Calculated properties

lanthanum yttriate (LaYO3) (space group R3c, No. 161) | r2SCAN+U ΔSCF, scaled to measurement | estimated E_abs (Ce³⁺, lowest 4f→5d) 3.41 eV
LiSrGaN2 (space group C2/m, No. 12) | r2SCAN+U ΔSCF, scaled to measurement | estimated E_abs (Ce³⁺, lowest 4f→5d) 2.31 eV
Li2SrAl2O2N2 (space group P42/m) | r2SCAN+U ΔSCF, scaled to measurement | estimated E_abs (Ce³⁺, lowest 4f→5d) 2.52 eV
NaGdCl4 (space group P-1, No. 2) | PBEsol ΔSCF, scaled to measurement | estimated E_abs (Ce³⁺, lowest 4f→5d) 3.68 eV
Li3SrAlO4 (space group P-1, No. 2) | PBEsol ΔSCF, scaled to measurement | estimated E_abs (Ce³⁺, lowest 4f→5d) 2.84 eV
Sr3AlO4F (space group I4/mcm, No. 140) | PBEsol ΔSCF, scaled to measurement | estimated E_abs (Ce³⁺, lowest 4f→5d) 3.30 eV
K2Ba3Mg2H12 (space group R-3m, No. 166) | PBEsol ΔSCF, scaled to measurement | estimated E_abs (Ce³⁺, lowest 4f→5d) 2.44 eV